Computed values

We ran DFT (r2SCAN) on YPaC2 (#141) and found that its volume per atom is 16.7 Å³/atom.
We ran DFT-PBEsol on Mg2IrB2 (#127) and found that its volume per atom is 11.7 Å³/atom.
When Sr4PbTi3O12 (#4) is calculated with DFT-PBEsol, the volume per atom is 12.5 Å³/atom.
We ran r²SCAN+rVV10 on CuSn2As3 (#9) and found that its volume per atom is 25.2 Å³/atom.
We ran DFT (r2SCAN) on Cu3Si (#194) and found that its volume per atom is 11.6 Å³/atom.
When Mg2ZnSeS2 (#36) is calculated with DFT (r2SCAN), the volume per atom is 22.8 Å³/atom.
We ran DFT (r2SCAN) on Ni4Zn3Al6Si (#194) and found that its volume per atom is 13.3 Å³/atom.
When Ta4CN (P-3m1) is calculated with r²SCAN+rVV10, the volume per atom is 13.5 Å³/atom.
When Sc6CN2 (#162) is calculated with DFT-PBEsol, the volume per atom is 16.3 Å³/atom.
We ran DFT (r2SCAN) on Ta3NiB5 (#190) and found that its volume per atom is 9.8 Å³/atom.
We ran DFT (r2SCAN) on MgV3O4 (#139) and found that its volume per atom is 9.8 Å³/atom.
When YHfZr7Al3 (#11) is calculated with DFT (r2SCAN), the volume per atom is 21.5 Å³/atom.
When SrAlGeN3 (#4) is calculated with DFT (r2SCAN), the volume per atom is 13.2 Å³/atom.
We ran r²SCAN+rVV10 on TeO3 (R-3c) and found that its volume per atom is 11.3 Å³/atom. As measured, it has a volume of 11.27 Å³/atom (diffraction).
When Hf3NbN (#221) is calculated with DFT (r2SCAN), the volume per atom is 17.6 Å³/atom.
When ZrTi3Fe4Sb4 (#215) is calculated with DFT (r2SCAN), the volume per atom is 18.4 Å³/atom.